Crystal  Space group  Case  Theory  Remark  Result  expt.
gamma′-Ni3Al  Pm-3m  -  r2SCAN  -  density of states within about 0.4 eV of the Fermi energy 0.607 states/eV per atom; near-EF spin polarization -51.01 %; largest single-site spin moment (m_max) 0.343 μB  ordered moment = 0.075 μB (cubic Cu3Au type (L1_2), for Ni, magnetisation)
MnPdNi4  F-43m  neutral nickel antisite on the palladium site, 24-atom simulation cell  optB88-vdW  -  density of states within about 0.4 eV of the Fermi energy 1.487 states/eV per atom; near-EF spin polarization -21.15 %; total magnetic moment per cell 21.07 μB; largest single-site spin moment (m_max) 3.596 μB  -
ZrTaSe2Te2  P-3m1  niobium dopant on a tantalum site, 25% Nb substitution  HSE06+D3(BJ)  -  density of states within about 0.4 eV of the Fermi energy 0.329 states/eV per atom  -
MoReS3Te  Pm  phosphorus dopant on a sulfur site (site 1 of 3), 8.33% P substitution  LDA (VWN)  doubtful: the cells may differ in a second way, such as a distortion that only some of them made, so their differences needn't come from the stated change  density of states within about 0.4 eV of the Fermi energy 0.384 states/eV per atom  -
HfTi2VSi8  P1  neutral V-on-Si antisite (next to 2 Hf, 2 Si and 4 Ti), 36-atom cell  r2SCAN  -  density of states within about 0.4 eV of the Fermi energy 0.381 states/eV per atom  -
Hf2Nb2CN2  Imm2  tantalum dopant on a niobium site (5-fold site), 10% Ta substitution  HSE06  -  density of states within about 0.4 eV of the Fermi energy 0.309 states/eV per atom  -
ScHfRuIr  Imm2  -  r2SCAN+SOC  -  density of states within about 0.4 eV of the Fermi energy 0.265 states/eV per atom  -
LaMo2Si2C  P4/mmm  N substituting for C, 12.5% N  PBEsol  -  density of states within about 0.4 eV of the Fermi energy 0.520 states/eV per atom  -
HfNbCr4  F-43m  -  r2SCAN  -  density of states within about 0.4 eV of the Fermi energy 0.668 states/eV per atom  -
Ta3In  Pm-3n  -  HSE06  -  density of states within about 0.4 eV of the Fermi energy 1.031 states/eV per atom  -
VPt3S8  P-3m1  iron dopant on a platinum site (site 1 of 2), 1/9 substitution  r2SCAN  doubtful: the run may have ended in a false, metastable or unconverged electronic or spin state  density of states within about 0.4 eV of the Fermi energy 0.346 states/eV per atom; near-EF spin polarization 33.48 %; total magnetic moment per cell 5.064 μB; largest single-site spin moment (m_max) 1.748 μB  -
Y8BTe4Se3  R-3m  S substituting for Te (site 1 of 2), 1 in 8  HSE06  -  density of states within about 0.4 eV of the Fermi energy 0.293 states/eV per atom  -